Simulation summary

Al3As2Sb [I-4m2], on the lattice of Ga3As2Sb by DFT-PBE → calculated band gap 1.17 eV
Sn2Ge5Si5 [P1], +0.75% shear strain between [010] and [001] by DFT (r2SCAN) → calculated smallest direct gap 0.274 eV
BaFe2TiO6 [R3], +1% uniaxial strain along [0001] by DFT (r2SCAN) (remark: doubtful) → mean electron mass 4.67 m_e
cubic sodium tungstate, -3% uniaxial strain along [111] by DFT-PBEsol → lattice constant a 9.076 Å, density 5.226 g/cm³, mean distance to the nearest neighbour 1.947 Å, shortest distance from W to its first shell of neighbours 1.785 Å, longest distance from W to its first shell of neighbours 1.787 Å, mean transverse strain 0.923 %; vs experiment: unstrained Na2WO4 (Fd-3m): a = 9.13 Å (298 K, time-of-flight neutron powder diffraction)
smithsonite (ZnCO3) [R-3c], +1.6% biaxial strain in the (0001) plane, other dimensions held by DFT-PBEsol (remark: without LO-TO splitting) → top optical phonon 1379 cm-1; vs experiment: unstrained ZnCO3 (R-3c): highest zone-centre phonon 1408 cm⁻¹ (powder, Raman)
Pb2HfSnO6 [Pmm2] by TPSS (remark: doubtful: it includes the strain energy of another functional's geometry) → energy of formation -2.04 eV/atom
MgCd2Te3 [P63mc] by AM05 → volume 35.0 Å³/atom
Ni4GeSi3 [R3] by DFT-PBE → volume 12.0 Å³/atom
BaPbHf2O6 [Pmm2] by DFT-PBEsol → bulk modulus 161 GPa
SnSeTe [P63mc] by DFT (LDA) → volume 26.6 Å³/atom
α-vanadium pentoxide, +3% biaxial strain in the (100) plane by r²SCANh → calculated smallest direct gap 3.382 eV; vs experiment: unstrained V2O5 (Pmmn): smallest direct gap 2.3 eV (powder, diffuse reflectance)
Sn2Pb2SSe3 [Pm] by GLLB-SC → calculated smallest direct gap 1.569 eV
WZ indium phosphide, -0.8% uniaxial strain along [1-100] by GFN1-xTB (tight binding) (remark: without LO-TO splitting) → top optical phonon 338 cm-1; vs experiment: unstrained InP (zincblende, F-43m): highest zone-centre phonon 308.2 cm⁻¹ (4.2 K, quoted from earlier work)
MnAsO4F [Pnma] by DFT (r2SCAN) → net moment 0.43 μB/atom
SnSi2O6 [C222], at 4 GPa by BLYP → calculated band gap 2.96 eV
Tl2ZnTiS4 [C2/m] by GLLB-SC → hole mass (harmonic mean over directions) 0.630 m_e
Pb6SiO8 [P63mc] by DFT-PBE (remark: doubtful) → hole mass (harmonic mean over directions) 2.438 m_e
Heusler Co2MnGa [Fm-3m] by DFT (LDA) → density of states within about 0.2 eV of the Fermi level 0.557 states/eV per atom, mean Fermi velocity 1.862 10⁵ m/s, spin polarisation near the Fermi level 79.54 %, largest spin moment on one atom 2.675 μB; vs experiment: ordered moment 3 μB (L21, for Mn)
WVN2 [Pmma] by DFT (r2SCAN) → calculated band gap 0.00 eV
HfTa3Si4 [Pmm2] by DFT-PBEsol (remark: doubtful: it includes the strain energy of another functional's geometry) → energy of formation -0.36 eV/atom
SrPbCrNbO6 [F-43m], -2.25% biaxial strain in the (001) plane by DFT-PBEsol → largest spin moment on one atom 2.510 μB
GaFeO3 [R-3], -4.5% uniaxial strain along [1-100] by DFT-PBEsol → volume 9.7 Å³/atom
VHfSi2 [Pmmm] by AM05 → density of states within about 0.2 eV of the Fermi level 0.705 states/eV per atom, mean Fermi velocity 3.958 10⁵ m/s
cubic perovskite strontium titanate, at 3 GPa by rigid-ion Morse (force field) → shear modulus (Hill average) 101.9 GPa, Young's modulus (Hill average) 257.8 GPa, elastic constant C11 277.7 GPa, elastic constant C12 135.8 GPa, elastic constant C44 129.8 GPa; vs experiment: SrTiO3 (Pm-3m) at ambient pressure: shear modulus 115 GPa, Young's modulus 285 GPa; SrTiO3 (cubic perovskite, Pm-3m) at ambient pressure: C12 102 GPa (single crystal, 300 K, resonant ultrasound spectroscopy), C44 122 GPa; SrTiO3 (cubic, Pm-3m) at ambient pressure: C11 316 GPa (single crystal, 298 K, adiabatic)